DFT results

r2SCAN+U predicts that CaCeAlO₄ (I4mm) has a rigidity modulus of 91 GPa and a Young's modulus E of 232 GPa.
r2SCAN+rVV10 predicts that Al₅As₃S₃ (P3m1) has a V/N of 21.5 Å^3/atom.
PBEsol gives Tc₃Ge (P4₂/mnm) a V/N of 13.8 Å^3/atom.
HSE06 predicts that wurtzite-derived Zn₂SbN₃ (Cmc2₁) has a calculated minimum direct energy gap of 0.89 eV and a calculated band gap including spin-orbit coupling of 0.90 eV. When Zn2SbN3 (alloy, P63mc) is measured, the band gap is 1.55 eV (film, 4.25 K, near-band-edge photoluminescence).